{"formula": "Sr₄SbBr₅", "sg": "C2/m", "xc": "DFT (PBEsol)", "volume [Å³/atom]": 37.2}
{"formula": "Ba₃RuSb₂O₆", "sg": "P3̄m1", "xc": "r2SCAN meta-GGA", "volume [Å³/atom]": 17.1}
{"formula": "fluorite-type platinum dialuminide", "sg": "Fm3̄m", "xc": "DFT (PBEsol)", "volume [Å³/atom]": 17.1, "experiment": "volume 17.20 Å³/atom (diffraction)"}
{"formula": "Mg₂Zn₃S₃Te₂", "sg": "R3m", "xc": "PET-OMAD-S (machine-learned potential)", "volume [Å³/atom]": 24.1}
{"formula": "NiCu2Zn3", "sg": "P-3m1", "xc": "DFT (PBEsol)", "volume [Å³/atom]": 12.0}
{"formula": "AlGa3Si2O10", "sg": "Cm", "xc": "DFT (PBEsol)", "volume [Å³/atom]": 9.9}
{"formula": "Sc₄HfN₄", "sg": "I4/m", "xc": "PET-OMat-S (machine-learned potential)", "volume [Å³/atom]": 12.9}
{"formula": "Cd₄Sn₂SeS₇", "sg": "Pm", "xc": "HSE06 hybrid DFT", "volume [Å³/atom]": 27.6}